DFT results

At the DFT-PBE level, LiPtIn2 (space group Fm-3m) (remark: without LO-TO splitting) shows a highest phonon wavenumber at q = 0 (without LO–TO splitting) of 283 cm⁻¹.

At the PET-MAD-S 1.6 (machine-learned potential) level, MoS₆Te (space group P4/mmm, No. 123) (remark: without LO-TO splitting) shows a highest phonon wavenumber at q = 0 (without LO–TO splitting) of 405 cm⁻¹.

According to DFT-PBE, inverse perovskite OSnSr₃ (under uniaxial strain of -3% in the [110] direction) (remark: without LO-TO splitting) has a highest phonon wavenumber at q = 0 (without LO–TO splitting) of 259 cm⁻¹.

At the PET-OMat-S (machine-learned potential) level, C₂SiW (space group P3m1, No. 156) (remark: without LO-TO splitting) shows a highest phonon wavenumber at q = 0 (without LO–TO splitting) of 798 cm⁻¹.

At the PET-OMat-S (machine-learned potential) level, As₂NbTa (space group Imm2, No. 44) (+1% biaxial strain in (001), no Poisson relaxation) (remark: without LO-TO splitting) shows a highest phonon wavenumber at q = 0 (without LO–TO splitting) of 260 cm⁻¹.

At the PBE+D3 level, Al2AsSb (space group R3m) (remark: without LO-TO splitting) shows a highest phonon wavenumber at q = 0 (without LO–TO splitting) of 356 cm⁻¹.

At the DFT (LDA) level, boron monophosphide (BP) (space group P-6m2, No. 187) ((0001) plane strained biaxially by -2%) (remark: without LO-TO splitting) shows a highest phonon wavenumber at q = 0 (without LO–TO splitting) of 1068 cm⁻¹. In the lab, unstrained BP (zinc blende, F-43m) shows a highest zone-centre phonon of 794 cm⁻¹ (300 K, Raman scattering).

At the PET-OMAD-S+D3(BJ) (machine-learned potential) level, Cl₈TiZr (space group P2, No. 3) (remark: without LO-TO splitting) shows a highest phonon wavenumber at q = 0 (without LO–TO splitting) of 446 cm⁻¹.

According to DFT-PBEsol, CsCl-type caesium fluoride (remark: without LO-TO splitting) has a highest phonon wavenumber at q = 0 (without LO–TO splitting) of 86 cm⁻¹. As measured, CsF (Fm-3m) has a highest zone-centre phonon of 127 cm⁻¹ (film, far-infrared transmission).

According to DFT-PBEsol, BIn₃P₄ (space group P-43m, No. 215) (remark: without LO-TO splitting) has a highest phonon wavenumber at q = 0 (without LO–TO splitting) of 543 cm⁻¹.

At the PET-OMat-S (machine-learned potential) level, TiO2 (space group P3221) (remark: without LO-TO splitting) shows a highest phonon wavenumber at q = 0 (without LO–TO splitting) of 965 cm⁻¹. Experimentally, TiO2 (rutile, P42/mnm) has a highest zone-centre phonon of 24.78 THz (B2g mode, Raman scattering).

According to PET-OMat-S (machine-learned potential), Co₃Mn₃Sn₂ (space group P-4m2, No. 115) (remark: without LO-TO splitting) has a highest phonon wavenumber at q = 0 (without LO–TO splitting) of 257 cm⁻¹.

According to GFN1-xTB (tight binding), GeSi (space group R-3m, No. 166) (remark: without LO-TO splitting) has a highest phonon wavenumber at q = 0 (without LO–TO splitting) of 435 cm⁻¹. As measured, Si0.5Ge0.5 (diamond-type random alloy, Fd-3m) has a highest zone-centre phonon of 490 cm⁻¹ (film, 300 K, Raman scattering).

According to DFT (LDA), 2H-plumbous iodide (remark: without LO-TO splitting) has a highest phonon wavenumber at q = 0 (without LO–TO splitting) of 116 cm⁻¹. In experiments on PbI2 (layered hexagonal, P-3m1), the highest zone-centre phonon is 94.1 cm⁻¹ (film, 300 K, Raman).

At the EAM (force field) level, Fe3Co2Ni (space group P4/mmm) (remark: without LO-TO splitting) shows a highest phonon wavenumber at q = 0 (without LO–TO splitting) of 282 cm⁻¹.

According to GFN1-xTB (tight binding), Mo₂ReS₈W (space group Pmm2, No. 25) (remark: doubtful: it relaxed to a cell whose proportions differ from the given one's by over 8%; without LO-TO splitting) has a highest phonon wavenumber at q = 0 (without LO–TO splitting) of 424 cm⁻¹.

At the PBE+D3(BJ) level, InGaSSe (space group P-6m2) (-1% uniaxial strain along [0001]) (remark: without LO-TO splitting) shows a highest phonon wavenumber at q = 0 (without LO–TO splitting) of 317 cm⁻¹.

According to GFN1-xTB (tight binding), 2H-niobium(IV) sulfide (space group P6₃/mmc, No. 194) (at a pressure of 6 GPa) (remark: without LO-TO splitting) has a highest phonon wavenumber at q = 0 (without LO–TO splitting) of 387 cm⁻¹. When NbS2 (3-layer polytype, R3m) at ambient pressure is measured, the highest zone-centre phonon is 450 cm⁻¹ (Raman spectroscopy).

At the DFT-PBEsol level, Li3OCl (space group Pm-3m) (remark: without LO-TO splitting) shows a highest phonon wavenumber at q = 0 (without LO–TO splitting) of 567 cm⁻¹.

At the RPBE level, AlBi₄In₃ (space group P3m1, No. 156) (remark: without LO-TO splitting) shows a highest phonon wavenumber at q = 0 (without LO–TO splitting) of 253 cm⁻¹.

According to PET-OMat-S (machine-learned potential), magnesium germanium nitride (MgGeN₂) (space group R-3m, No. 166) (remark: without LO-TO splitting) has a highest phonon wavenumber at q = 0 (without LO–TO splitting) of 670 cm⁻¹.

According to DFT (r2SCAN), chalcopyrite AgInS2 (space group I-42d) (remark: without LO-TO splitting) has a highest phonon wavenumber at q = 0 (without LO–TO splitting) of 324 cm⁻¹.

At the GFN1-xTB (tight binding) level, CuPt-ordered AsGa₂P (+2% biaxial strain in (0001), no Poisson relaxation) (remark: without LO-TO splitting) shows a highest phonon wavenumber at q = 0 (without LO–TO splitting) of 292 cm⁻¹.

At the DFT-PBE level, GeSi₃ (space group Fmm2, No. 42) (under uniaxial strain of -1.5% in the [001] direction) (remark: without LO-TO splitting) shows a highest phonon wavenumber at q = 0 (without LO–TO splitting) of 494 cm⁻¹. As measured, Si0.75Ge0.25 (diamond-type random alloy, Fd-3m) has a highest zone-centre phonon of 502 cm⁻¹ (film, 300 K, Raman scattering).